Computed values

HSE06 predicts that Ti2SiC (P4/mmm) (+1% uniaxial strain along [100], other dimensions held) has a calculated energy gap of 0.00 eV. HSE06 predicts that the lutetium indium gallium nitride LuIn3GaN5 (R3m) (remark: without LO-TO splitting) has a highest optical phonon frequency at Γ of 685 cm⁻¹. r2SCAN gives SrPb5Te6 (C2/m) (at 1.5 GPa) a longest Te–X distance (X = first-shell neighbor) of 3.282 Å and a volumetric change of -3.358 %. In the lab, GaSe (P63/mmc) shows a volume of 24.24 Å³/atom (diffraction). HSE06+D3 predicts that β-gallium monoselenide has a volume per atom of 25.0 A^3/atom.